DFT results

| Compound | Space group | System | Functional | Result | observed |
|---|---|---|---|---|---|
| intermetallic NiAg | R3̄m, rhombohedral | - | DFT (LDA) | density of states N(E) averaged over approximately EF ± 0.2 eV 0.974 states/eV per atom; mean Fermi speed 3.142 10⁵ m/s; highest spin moment of any atom 0.058 μ_B | - |
| MoSn2 | P6422 | - | MACE-MPA-0 (machine-learned potential) | elastic tensor component C44 48.34 GPa | - |
| NaNbN2 | R-3m | +3% biaxial strain in the (0001) plane | DFT-r2SCAN | conduction-band effective mass 0.74 m_0 | - |
| ordered Ta₁.₅Nb₀.₅C | Pm, monoclinic | - | DFT-PBEsol | density of states N(E) averaged over approximately EF ± 0.4 eV 0.330 states/eV per atom; energy relative to the P2/m ordering -0.751 meV atom⁻¹ | - |
| 211 MAX phase vanadium aluminum carbide | - | - | WC | density of states N(E) averaged over approximately EF ± 0.2 eV 0.565 states/eV per atom | - |
| RuSi (ruthenium monosilicide) | P2₁3, cubic | constrained to the FeSi lattice | MACE-MPA-0 (machine-learned potential) | min. optical phonon freq. at Γ (imag. as negative) 207.3 1/cm | - |
| Mn3ZnN | Pm-3m | -1% biaxial strain in the (001) plane | PET-OMat-S (machine-learned potential) | cell volume per atom 10.8 Å³ per atom | unstrained Mn3ZnN (Pm-3m): volume 11.88 Å³/atom (diffraction) |
| NaBiNb₂O₆ (sodium bismuth niobium oxide) | Fm3̄m, cubic | - | SevenNet-l3i5 (machine-learned potential) | Voigt–Reuss–Hill shear modulus 53.88 GPa; VRH-averaged elastic modulus E 146.0 GPa; elastic tensor component C11 329.5 GPa; elastic tensor component C12 86.47 GPa; elastic tensor component C44 29.02 GPa; ν (Hill average) 0.355 | - |